Simulation summary

With GGA-PBEsol, we obtain for Ni2MnIn [Fm-3m] a net magnetic moment of 1.07 μB per atom. Measurements on it find a saturation moment per atom of 1.028 μB (5 K, SQUID magnetometry).
With HSE06@PBE, we obtain for the beta-Y2Si2O7(110) surface (10.7 Å thick film) a calculated band gap of 5.94 eV.
Calculations on InAlP2 [P-4m2] with revPBE yield a calculated widest gap near the Fermi level of 1.699 eV and a calculated gap between filled and empty levels of 1.699 eV. When Al0.5In0.5P (alloy, F-43m) is measured, the smallest direct gap is 2.69 eV (film, 5 K).
With MACE-MPA-0 (machine-learned potential), we obtain for Ta2CaLi2O7 [I4/mmm] a volume of 12.2 Å³ per atom.
Calculations on Pb_In in chalcopyrite InCuSe2 [I-42d] (substituted fraction x = 1/8) with GGA-PBEsol yield a lattice constant a of 5.790 Å, a lattice constant c of 11.67 Å, a mean distance from the doped site to its 4 nearest neighbours of 2.811 Å and a change in volume per atom of 1.301 %.
With DFT-LDA, we obtain for the Ga3AsSb2(100) surface [I-4m2] (8.4 Å thick film) an electron affinity of 4.34 eV.
Calculations on the Sn2AuNi(11-20) surface [P-3m1] (4.2 Å thick film) with r2SCAN meta-GGA (remark: doubtful: it includes the strain energy of another functional's geometry) yield a surface energy of 0.84 J/m².
Calculations on the Mg2Ba(10-10) surface [P6_3/mmc] (11.2 Å thick film) with AM05 yield a density of states within about 0.2 eV of the Fermi level of 0.840 states/eV per atom.
With GGA-PBE, we obtain for the CdO(110) surface [F-43m] (14.6 Å thick film) an ionization potential of 5.67 eV.
Calculations on a sheet of WSeTe [P63mc] (2 layers) with r2SCAN+rVV10 (remark: doubtful) yield an electron affinity of 4.81 eV.
Calculations on the (0001) surface of C40 VSi2 [P6422] (10.6 Å film) with GGA-PBEsol yield a work function of 4.19 eV. Experiment gives VSi2 (P6222) a work function of 3.2 eV (298 K).
With r2SCAN meta-GGA, we obtain for the (10-10) surface of 4H-Ge [P63/mmc] (13.9 Å film, hydrogen-capped) an ionization potential of 4.39 eV.